{"compound": "Cr3Si-type AsV3", "method": "SevenNet-0 (machine-learned potential)", "remark": "without LO-TO splitting", "top optical phonon [cm-1]": 229}
{"compound": "GaLiSSe", "space_group": "I212121", "system": "under biaxial strain of +0.75% in the (001) plane", "method": "DFT (PBEsol)", "energy relative to the unstrained cell [meV/atom]": 0.291, "mean in-plane stress, positive in tension [GPa]": 0.290}
{"compound": "MgHg4SeTe4", "space_group": "Imm2", "method": "PET-OMat-S (machine-learned potential)", "volume [Å³/atom]": 35.2}
{"compound": "As3BiCd2Sn2", "space_group": "C2", "method": "DFT (PBEsol)", "shear modulus (Hill average) [GPa]": 19.73, "Young's modulus (Hill average) [GPa]": 51.96, "Poisson's ratio (Hill average)": 0.317, "longitudinal speed of sound in a polycrystal [km/s]": 3.444, "transverse speed of sound in a polycrystal [km/s]": 1.784, "elastic Debye temperature [K]": 191.3}
{"compound": "AsPSnZn", "space_group": "I212121", "method": "HSE06 hybrid DFT", "energy of formation [eV/atom]": -0.26}
{"compound": "AuCu5In2", "space_group": "I4/mmm", "method": "DFT (PBEsol)", "density of states within about 0.2 eV of the Fermi level [states/eV per atom]": 0.285, "shear modulus (Hill average) [GPa]": 40.47, "Young's modulus (Hill average) [GPa]": 110.4, "elastic constant C11 [GPa]": 189.7, "elastic constant C12 [GPa]": 94.61, "elastic constant C13 [GPa]": 124.7}
{"compound": "BeCd3TeSe3", "space_group": "R3m", "method": "BEEF-vdW", "volume [Å³/atom]": 28.2}
{"compound": "NbTa2W3", "space_group": "Cmm2", "method": "r2SCAN+SOC", "density of states within about 0.2 eV of the Fermi level [states/eV per atom]": 0.745}
{"compound": "wurtzite ZnO", "space_group": "P63mc", "system": "-2% biaxial strain in the (10-10) plane", "method": "r2SCAN meta-GGA", "remark": "without LO-TO splitting", "top optical phonon [cm-1]": 550, "experimental value": "unstrained ZnO (P63mc): highest zone-centre phonon 551.7 cm⁻¹ (single crystal, 10 K, inelastic neutron scattering)"}
{"compound": "Cl6CsLi2Rh", "space_group": "R-3", "system": "under 6 GPa", "method": "SevenNet-0 (machine-learned potential)", "volume [Å³/atom]": 21.9}
{"compound": "kotulskite (PdTe)", "space_group": "P63/mmc", "system": "-2.25% uniaxial strain along [0001]", "method": "HISS", "lowest optical phonon at the zone centre (negative if imaginary) [cm⁻¹]": 72.62}
{"compound": "BaMg2O3", "space_group": "Immm", "system": "under biaxial strain of +0.8% in the (100) plane", "method": "DFT (PBEsol)", "energy relative to the unstrained cell [meV/atom]": 0.841, "mean in-plane stress, positive in tension [GPa]": 1.467}